Benchmark for Gd4Mo4O11 (Pbam)

Volume: calculated: r2SCAN 12.96 Å³/atom; r2SCAN+U 13.57 Å³/atom | measured: 12.93 Å³/atom (293 K, diffraction)